Simulation summary

## HgAlGaSe$_2$ [C2/m]
r2SCAN meta-GGA results
longitudinal acoustic velocity (polycrystalline average): 2.489 km s⁻¹
v$_t$ (polycrystal): 1.391 km s⁻¹
θ$_D$ from the mean sound velocity: 152.0 K

## Mn$_2$CoSn [F$\bar{4}$3m]
r2SCAN meta-GGA results
magnetic moment per atom: 2.1 μ_B/atom
observed: saturation moment per atom = 0.745 μB (polycrystal, 5 K, SQUID)

## La$_{10}$In$_3$Sb$_3$ [P$\bar{6}$2m], neutral indium antisite on the lanthanum site (14-fold site), 32-atom host supercell, chemical potentials taken from the elemental phases
r2SCAN meta-GGA results
formation enthalpy: 0.5 eV

## BaMgSiS4 [P21/m], Cs substituting for Ba, 1 in 4
PET-OMat-S (machine-learned potential) results
substitutional energy: 2.5 eV

## SrRuPF [P4/nmm], (101) surface plane, 14.5 Å thick film
HSE06 hybrid DFT results
theoretical band-gap energy: 0.0 eV

## Ag2CuSnSe4 [I-42m, No. 121]
r²SCAN+D3(BJ) results
volume: 25 A^3/atom

## Ti2Ir2CoCuAl2 [P-4m2]
r2SCAN meta-GGA results
density of states within about 0.4 eV of the Fermi energy: 0.470 states/eV per atom
spin polarization near E$_F$: 33.41 %
maximum atom-resolved spin moment: 1.455 μ_B

## Ni8B3C [P422]
GGA-PBEsol results
density of states within about 0.4 eV of the Fermi energy: 0.627 states/eV per atom
arithmetic mean of the Voigt and Reuss shear moduli: 93.61 GPa
Hill Young's modulus E$_H$: 252.8 GPa
highest Γ-point phonon frequency of the simulation cell: 561.5 cm^-1
Poisson's ratio (Hill): 0.350
longitudinal acoustic velocity (polycrystalline average): 6.941 km s⁻¹

## CoPtNi$_3$Cu$_2$Al$_7$ [Amm2]
GGA-PBEsol results
mass per unit volume: 7.138 g/cm³
mean nearest-neighbour distance: 2.486 angstrom
a: 2.939 angstrom
b-axis length: 4.103 angstrom
c lattice constant: 28.79 angstrom
Co–neighbour distance averaged over the 8 closest atoms: 2.479 angstrom

## WRhPtNi [I-4m2]
HSE06 hybrid DFT results
density of states within about 0.4 eV of the Fermi energy: 0.416 states/eV per atom

## SnCdSe$_2$ [P4/mmm], (110) surface plane, 8.7 Å thick film
r2SCAN meta-GGA results
density of states within about 0.2 eV of the Fermi energy: 0.109 states/eV per atom

## Na$_3$LiBe$_4$Sb$_4$ [I4mm]
HSE06 hybrid DFT results
E$_{mix}$ (ref. NaBeSb and LiBeSb, both P4/nmm): 9.249 meV atom⁻¹